DFT results

* RePt$_3$S$_8$ (#12): rVV10 V/N 19 Å³ per atom
* Ta$_2$Al (#139): HSE V/N 17 Å³ per atom
* NaAgF2 (Pmma): GGA-PBEsol V/N 14 Å³ per atom
* La$_3$CuSiS$_7$ (#173): HSE V/N 22 Å³ per atom
* BSiSbN$_4$ (#146): HSE V/N 14 Å³ per atom
* In$_7$GaSb$_5$As$_3$ (#156), P = 4 GPa: r²SCAN V/N 30 Å³ per atom
* TiPdTe4 (Cm): rev-vdW-DF2 V/N 26 Å³ per atom
* ScInGe (#63): GGA-PBEsol V/N 20 Å³ per atom
* ordered MnS$_{0.25}$Se$_{0.75}$ (#38): PET-OMat-S (machine-learned potential) (remark: not the ground state) V/N 25 Å³ per atom
* Au$_5$NiAs (#123): PET-OMat-S (machine-learned potential) V/N 18 Å³ per atom
* Ga2TaSbO8 (Cmmm), at 6 GPa: GGA-PBEsol V/N 11 Å³ per atom
* ordered Cd$_{0.2}$Mg$_{0.8}$O (#139): GGA-PBEsol V/N 10 Å³ per atom
* C3H5N3O8 (Cmc21), -1% biaxial strain in the (001) plane: r²SCAN+D3(BJ) V/N 10 Å³ per atom [observed: unstrained C3H5N3O8 (Cmc21): volume = 10.48 Å³/atom (293 K, diffraction)]
* MoGe2 (P6222), +1.5% biaxial strain in the (0001) plane: HSE V/N 15 Å³ per atom [observed: unstrained MoGe2 (Pnma): volume = 15.65 Å³/atom (diffraction)]
* Ga4Al3P3Sb4 (R3m), +0.8% biaxial strain in the (0001) plane: r²SCAN V/N 26 Å³ per atom
* Ni$_5$Al (#59): HISS (remark: doubtful: it relaxed to a cell whose proportions differ from the given one's by over 8%) V/N 12 Å³ per atom